Simulation summary

When TaNiCu2 (No. 123) is calculated with hybrid DFT (HSE06), the calculated band gap is 0.00 eV.
When BaAg2GeSSe3 (No. 1) is calculated with hybrid DFT (HSE06), the calculated band gap is 1.22 eV.
We ran HLE16 on AsSAt (P21/m) and found that its calculated band gap is 1.39 eV.
When ZnTiGa2 (No. 123) (keeping the MgTiGa2 lattice) is calculated with HSE03, the calculated band gap is 0.00 eV.
When CaAlSi (No. 129) is calculated with hybrid DFT (HSE06), the calculated band gap is 0.00 eV. Experiment gives CaAlSi (phase not stated) a band gap of 0 eV (a metal, no gap).
We ran rVV10 on Sn2ZrF8 (No. 12) (+2.4% (001) biaxial strain, out-of-plane dimension fixed) and found that its calculated band gap is 3.94 eV.
We ran hybrid DFT (HSE06) on TiAlAg2 (Cmcm) and found that its calculated band gap is 0.00 eV.
We ran DFT (r2SCAN) on ordered HgSe0.75Te0.25 (No. 160) ((11-20)-plane biaxial strain: -1.2%) and found that its calculated band gap is 0.00 eV.
When MgAg2SiTe4 (No. 82) is calculated with WC, the calculated band gap is 0.82 eV.
When A15 V3Au (Pm-3n) (+2.4% biaxial strain in the (001) plane) is calculated with OFR2, the calculated band gap is 0.00 eV. When unstrained V3Au (A15, Pm-3n) is measured, the band gap is 0 eV (a metal, no gap).
When barium zirconium oxide (No. 167) is calculated with GW (G0W0@HSE06), the calculated band gap is 5.16 eV. In the lab, BaZrO3 (Pm-3m) shows a band gap of 4.97 eV (powder, 295 K, diffuse reflectance).
We ran DFT-PBEsol on ordered In0.5Al0.5N (No. 166) (+3.6% (0001) biaxial strain, out-of-plane dimension fixed) and found that its calculated band gap is 1.29 eV. As measured, In0.5Al0.5N (alloy, wurtzite, P63mc) has an optical gap of 2.56 eV (film, sputtered on sapphire, degenerate n-type 10^20-10^21 cm-3, Burstein-Moss shifted).
When Ba4SrAu2O8 (I4/mmm) is calculated with evGW@r2SCAN, the calculated band gap is 3.36 eV.
When TlCdRhCl6 (P312) (+1% biaxial strain in the (10-10) plane, other dimensions held) is calculated with GW (G0W0@PBEsol), the calculated band gap is 3.24 eV.
We ran hybrid DFT (HSE06) on BiAlO3 (No. 99) (pressure: 20 GPa) and found that its calculated band gap is 2.95 eV.
When CrB4 (Immm) (-0.8% biaxial strain in the (001) plane) is calculated with DFT-PBEsol, the calculated band gap is 0.00 eV.